First-principles data

CrNiBa2O6 (space group P4/mmm) | CHGNet 0.3.0 (machine-learned potential) (remark: doubtful: it relaxed to a cell whose proportions differ from the given one's by over 8%; without LO-TO splitting) | top optical phonon: 540 cm⁻¹
Co3Gd2Ge5 (space group Ibam) | PBE+U | lattice constant a: 9.745 Å | lattice constant b: 11.73 Å | lattice constant c: 5.827 Å
V3Ta3C2N (space group P3) | SevenNet-l3i5 (machine-learned potential) (remark: without LO-TO splitting) | top optical phonon: 637 cm⁻¹
Hg4S3Se (space group C2/m) | r2SCAN+rVV10 (remark: doubtful: it includes the strain energy of another functional's geometry) | energy of formation: -0.12 eV per atom
Mg3P2 (space group Pn-3m), -0.75% biaxial strain in the (111) plane | DFT (LDA) | calculated smallest direct gap: 1.072 eV [lab value: unstrained Mg3P2 (Ia-3): band gap = 1.6 eV (approximate value)]
CLYC (space group P4/mmm), P4/mmm order with 67% unlike pairs | DFT (r2SCAN) | volume: 29.4 Å³ per atom [lab value: Cs2LiYCl6 (Fm-3m): volume = 28.82 Å³/atom (diffraction)]
Ga2Al2PAs3 (space group P-4m2), +0.5% biaxial strain in the (001) plane | GW (G0W0 from PBE) | calculated band gap: 1.75 eV
SnSiGe2 (space group I-42d) | DFT (PBEsol) | volume: 24.5 Å³ per atom